Within v2-sregTM, 1T-HfS₂ [No. 164] is found to have a computed electronic band gap of 1.18 eV. Experimentally, it has a band gap of 2.0 eV (1T layered).